Simulation summary

* Hf5N8Sc2Zr [I4/mmm, no. 139]: PET-OMat-S (machine-learned potential) shear modulus (Hill average) 155.8 GPa, Young's modulus (Hill average) 384.3 GPa, highest zone-centre vibration of the computed cell 541.3 cm⁻¹, energy of mixing from ScZr3N4 and ScHf3N4 in the Pm-3m structure -2.330 meV/atom, Poisson's ratio (Hill average) 0.233, longitudinal speed of sound in a polycrystal 6.511 km/s
* V6Ge2P [P31m], neutral V vacancy (14-fold site), 27-atom cell, from the pure elements: GGA-PBEsol defect formation energy 1.52 eV
* BiMg3Rh3 [R-3m, no. 166], point defect As_Bi, sublattice concentration 1/4: TM density of states within about 0.4 eV of the Fermi level 0.433 states/eV per atom
* GaO4Ta [Pbcn, no. 60]: HISS theoretical band gap 5.52 eV [observed: GaO4Ta (P2/c): band gap 4.61 eV (powder, diffuse reflectance)]
* PbZnTe2 [R3m]: N12 mean electron mass 0.19 electron masses
* PPdSr [I4_1md, no. 109], (100) surface, 10.5-Å-thick slab: HSE density of states within about 0.2 eV of the Fermi level 0.409 states/eV per atom
* Mg2Pb5S5Se2 [Cm], Te substituting for S (site 5 of 5), 1 in 15: PET-OMat-S (machine-learned potential) substitution energy 0.70 eV
* AlCTi2 [R-3m, no. 166], point defect N_i (q = 0), cell size N_atoms = 28: GGA-PBEsol density of states within about 0.4 eV of the Fermi level 0.472 states/eV per atom
* La3CoAl3Si2, (10-10) film, about 12 Å thick (on the ordered crystal's own axes), with Lu for the outermost La: GGA-PBEsol density of states within about 0.2 eV of the Fermi level 0.543 states/eV per atom
* LaAg2Zn [R-3m], (11-20) surface, 11.4 Å film: GGA-PBEsol density of states within about 0.2 eV of the Fermi level 0.801 states/eV per atom
* FrS2Y [R-3m, no. 166]: r²SCAN+SOC theoretical band gap 2.45 eV
* HfMgPt14 [P4/mmm, no. 123], point defect B_i (q = 0), cell size N_atoms = 32: r²SCAN density of states within about 0.4 eV of the Fermi level 0.915 states/eV per atom